Simulation summary

* Sr2Mn3As2O2 (space group I-4m2): SOGGA electronic density of states near the Fermi level (within about 0.2 eV) 0.505 states/eV per atom, spin polarisation in the vicinity of the Fermi level -26.03 %, largest atomic spin magnetic moment 3.812 μB; vs measured: Sr2Mn3As2O2 (I4/mmm): ordered moment 3.4 μB (for Mn in the Mn₂As₂ layers, at 4 K, by neutron diffraction)
* Ag2ZnSiO4 (space group I-42m): DFT-PBEsol CBM effective mass 0.27 m0